Computed values

Calculations on MgNi2In4 (space group R-3m) with r²SCAN yield a lattice parameter along the a axis of 4.316 Å and a cell parameter along the c axis of 26.95 Å.

Calculations on Mn3Ir (111) (space group Pm-3m) (6.2-Å-thick slab) with rev-vdW-DF2 (remark: doubtful: it includes the strain energy of another functional's geometry) yield a γ_surf of 2.7 J m⁻².

Calculations on In2Al3As5 (010) (space group Cm) (4.1-Å-thick slab) with r²SCAN+rVV10 yield an ionization potential of 5.7 eV.

With HSE06, we obtain for Au2Ni3Sn2 (space group R-3m) a density of states N(E) averaged over approximately E_F ± 0.4 eV of 0.344 states/eV per atom.

Calculations on HfNi2As2 (11-20) (space group P-3m1) (5.9-Å-thick slab) with HSE06 yield a calculated E_gap of 0.0 eV.

With HSE06, we obtain for a F(O) center (next to 1 Ga and 3 Sn) in CuSn2GaO4 (space group C2/m) (1 out of 16) (remark: doubtful: it includes the strain energy of another functional's geometry) a substitution energy of 0.4 eV.

Calculations on InS (space group P-1) with rev-vdW-DF2 yield a volume per atom of 24 Å3/atom. In experiments on InS (Pnnm), the volume is 23.29 Å³/atom (diffraction).

With HSE06, we obtain for Hf2ZrN2 (space group R3m) a density of states N(E) averaged over approximately E_F ± 0.4 eV of 0.440 states/eV per atom.

With SOGGA, we obtain for LaWN2 (space group C2/m) a volume per atom of 14 Å3/atom.

With GGA-PBEsol, we obtain for a Fe(Si)^{×} center (9-fold site) in Zr2FeSi2 (space group C2/m) (supercell size: 30 atoms) a density of states N(E) averaged over approximately E_F ± 0.4 eV of 0.735 states/eV per atom, a DOS spin polarization near E_F of 0.78 %, a M_tot per cell of 1.507 Bohr magnetons and a highest spin moment of any atom of 1.217 Bohr magnetons.

Calculations on a Mg(Pd) center in PdNiGe (space group P4/nmm) (1 out of 8) with LDA yield a density of states N(E) averaged over approximately E_F ± 0.4 eV of 0.386 states/eV per atom.

Calculations on the (100) surface of Hg3Zn2Te5 (space group C2) (5.0 Å film) with r²SCAN+D3(BJ) yield a calculated E_gap of 1.9 eV.